DFT results

crystal, symmetry, expt., functional, result
BiSbSe2Te, R3m, "BiSbSe2Te (alloy, R-3m): bulk modulus = 46.5 GPa (high-pressure X-ray diffraction)", DFT-LDA, bulk modulus B_0 47 GPa
MnNi2TiO6, R3, -, PET-OMat-S (machine-learned potential), minimum optical phonon frequency ω_min at the Γ point (imaginary modes negative) 180.7 cm-1